How well do first-principles methods describe K4GeO4 (P-1)?

Volume: calculated: r²SCAN 18.3 Å³/atom | experiment: 18.37 Å³/atom (diffraction)